DFT results

At the r2SCAN+D3(BJ)-ATM level, rhombohedral ordered Sc0.5In0.5N (No. 160) shows a calculated width of the largest electronic gap close to E_F of 1.188 eV and a calculated E_LUMO − E_HOMO of 1.188 eV.
At the TASK level, Sn substituting for Ge (next to 2 Ge and 2 Si) in SiGe (P-4m2) (1 in 32) shows a calculated width of the largest electronic gap close to E_F of 0.793 eV and a calculated E_LUMO − E_HOMO of 0.793 eV. When Si0.5Ge0.5 (alloy, amorphous) is measured, the optical gap is 1.45 eV (film, hydrogenated a-Si,Ge:H, about 50 at.% Ge, glow discharge, Tauc plot).
According to LDA, GaAl3As4 (P3m1) has a calculated width of the largest electronic gap close to E_F of 0.997 eV and a calculated E_LUMO − E_HOMO of 0.997 eV. In the lab, Ga0.25Al0.75As (alloy, F-43m) shows a band gap of 2.0 eV (300 K, indirect, Schottky barrier photoresponse).
At the HSE level, a Bi-on-Cd substitution (site 1 of 3) in monoclinic ordered Cd0.375Hg0.625Se (No. 6) (1 of 6 replaced) shows a calculated width of the largest electronic gap close to E_F of 0.330 eV and a calculated E_LUMO − E_HOMO of 0.000 eV.
According to r²SCAN, Mg3Zn5S5Se3 (P3m1) has a calculated width of the largest electronic gap close to E_F of 2.090 eV and a calculated E_LUMO − E_HOMO of 2.090 eV.
At the HSE level, Al substituting for Ir in Cs2IrF2Br4 (C2/m) (1 in 4) shows a calculated width of the largest electronic gap close to E_F of 1.162 eV, a calculated E_LUMO − E_HOMO of 0.084 eV, a net magnetic moment of the simulation cell (spin only) of 4 μ_B and a largest single-site spin moment (m_max) of 0.977 μ_B.
At the r²SCAN level, a Co-on-Nb substitution in rhombohedral perovskite KNbO3 (1 of 7 replaced) shows a calculated width of the largest electronic gap close to E_F of 1.120 eV and a calculated E_LUMO − E_HOMO of 0.000 eV.
At the GGA-PBEsol level, the neutral Pb vacancy in monoclinic K2PbZrTe4 (No. 10) (supercell of 32 atoms) shows a calculated width of the largest electronic gap close to E_F of 0.423 eV and a calculated E_LUMO − E_HOMO of 0.000 eV.
According to B3LYP, the neutral As vacancy (site 3 of 5) in trigonal In3Al3As5Sb (No. 156) (supercell of 36 atoms) has a calculated width of the largest electronic gap close to E_F of 0.232 eV and a calculated E_LUMO − E_HOMO of 0.000 eV.
At the r2SCAN+D3(BJ)-ATM level, Cd substituting for Hg (site 2 of 3) in Hg3Zn3SeTe5 (Pm) (1 in 6) shows a calculated width of the largest electronic gap close to E_F of 0.446 eV and a calculated E_LUMO − E_HOMO of 0.446 eV.
According to DD-r2SCANH, lithium niobate-type ZnGeO3 has a calculated width of the largest electronic gap close to E_F of 4.761 eV and a calculated E_LUMO − E_HOMO of 4.761 eV.
According to PBEsol+D3(BJ), a Cd-on-Ag substitution (site 2 of 2) in orthorhombic Ag3AsS4 (No. 31) (1 of 12 replaced) has a calculated width of the largest electronic gap close to E_F of 0.528 eV and a calculated E_LUMO − E_HOMO of 0.000 eV.
According to RS-DDH, Y substituting for Bi in Bi2Si3O9 (P63/m) (1 in 4) has a calculated width of the largest electronic gap close to E_F of 6.384 eV and a calculated E_LUMO − E_HOMO of 6.384 eV.
According to LDA, orthorhombic GeS2 (No. 43) has a calculated width of the largest electronic gap close to E_F of 2.170 eV and a calculated E_LUMO − E_HOMO of 2.170 eV. Experiment gives GeS2 (amorphous) an optical gap of 3.07 eV (298 K, Tauc gap).
At the HSE level, Cl substituting for Br (4-fold site) in CsPbBr3 (Cmcm) (1 in 18) shows a calculated width of the largest electronic gap close to E_F of 3.625 eV and a calculated E_LUMO − E_HOMO of 3.625 eV.
According to DD-RSH-CAM, the neutral Rb vacancy (site 2 of 3) in rhombohedral Rb3BiF6 (No. 146) (supercell of 30 atoms) has a calculated width of the largest electronic gap close to E_F of 4.701 eV, a calculated E_LUMO − E_HOMO of 4.496 eV, a net magnetic moment of the simulation cell (spin only) of 1 μ_B and a largest single-site spin moment (m_max) of 0.218 μ_B.
At the r²SCAN level, neutral antisite Al on the As sublattice (site 2 of 6) in monoclinic GaAl6As6Sb (No. 8) (supercell of 42 atoms) shows a calculated width of the largest electronic gap close to E_F of 0.510 eV and a calculated E_LUMO − E_HOMO of 0.000 eV.
According to SOGGA, neutral antisite In on the Al sublattice (site 2 of 2) in monoclinic ordered Sc0.2In0.4Al0.4N (No. 8) (supercell of 30 atoms) has a calculated width of the largest electronic gap close to E_F of 1.804 eV and a calculated E_LUMO − E_HOMO of 1.804 eV.
According to HSE, a Sb-on-Si substitution in orthorhombic Ba2SiS4 (No. 40) (1 of 4 replaced) has a calculated width of the largest electronic gap close to E_F of 1.467 eV, a calculated E_LUMO − E_HOMO of 1.025 eV, a net magnetic moment of the simulation cell (spin only) of 1 μ_B and a largest single-site spin moment (m_max) of 0.254 μ_B.
At the HSE level, a Pb-on-Ag substitution in orthorhombic MgAg2GeS4 (No. 31) (25% Pb substitution) shows a calculated width of the largest electronic gap close to E_F of 1.432 eV and a calculated E_LUMO − E_HOMO of 0.000 eV.
At the HSE06+D3(BJ) level, monoclinic ordered In0.625Ga0.375Te0.125Se0.875 (No. 6) shows a calculated width of the largest electronic gap close to E_F of 1.281 eV and a calculated E_LUMO − E_HOMO of 1.281 eV.
According to PBE0, monoclinic In5Al2As4Sb3 (No. 8) has a calculated width of the largest electronic gap close to E_F of 1.100 eV and a calculated E_LUMO − E_HOMO of 1.100 eV.
According to r²SCAN, an Ag-on-Zn substitution in β-NaFeO2-type ZnGeN2 (1 of 8 replaced) has a calculated width of the largest electronic gap close to E_F of 1.574 eV and a calculated E_LUMO − E_HOMO of 0.000 eV. Experiment gives undoped ZnGeN2 (Pna21) a band gap of 3.2 eV (powder, diffuse reflectance at room temperature).
At the r2SCANh level, the neutral As vacancy (site 3 of 4) in monoclinic Al3As2Sb (No. 6) (supercell of 48 atoms) (remark: doubtful) shows a calculated width of the largest electronic gap close to E_F of 0.629 eV and a calculated E_LUMO − E_HOMO of 0.629 eV.
At the HSE level, a Fe-on-Ge substitution in rhombohedral NiIn2GeO6 (No. 146) (1 of 4 replaced) shows a calculated width of the largest electronic gap close to E_F of 2.045 eV, a calculated E_LUMO − E_HOMO of 0.000 eV, a net magnetic moment of the simulation cell (spin only) of 12 μ_B and a largest single-site spin moment (m_max) of 3.948 μ_B.
At the WC level, orthorhombic InGa5P6 (No. 25) shows a calculated width of the largest electronic gap close to E_F of 1.366 eV and a calculated E_LUMO − E_HOMO of 1.366 eV.
At the HISS level, chalcopyrite AgAlS2 (No. 122) shows a calculated width of the largest electronic gap close to E_F of 3.772 eV and a calculated E_LUMO − E_HOMO of 3.772 eV. In experiments on AgAlS2 (I-42d), the band gap is 3.13 eV (chalcopyrite).
At the HSE level, monoclinic Ba2OsHO6 (No. 8) (remark: not the ground state; doubtful) shows a calculated width of the largest electronic gap close to E_F of 1.368 eV.
According to rev-vdW-DF2, the neutral Ga vacancy (site 1 of 4) in monoclinic Ga2AlNP2 (No. 8) (supercell of 36 atoms) has a calculated width of the largest electronic gap close to E_F of 0.244 eV and a calculated E_LUMO − E_HOMO of 0.000 eV.
According to r²SCAN, monoclinic K2Ag2ZrTe4 (No. 5) has a calculated width of the largest electronic gap close to E_F of 1.580 eV and a calculated E_LUMO − E_HOMO of 1.580 eV.
According to HSE, S substituting for O (site 2 of 2) in MgSeO3 (Pnma) (1 in 24) has a calculated width of the largest electronic gap close to E_F of 4.846 eV and a calculated E_LUMO − E_HOMO of 4.846 eV.
According to OFR2, a Pb-on-Tl substitution in cubic perovskite MgTlF3 (1 of 8 replaced) has a calculated width of the largest electronic gap close to E_F of 3.926 eV and a calculated E_LUMO − E_HOMO of 0.000 eV.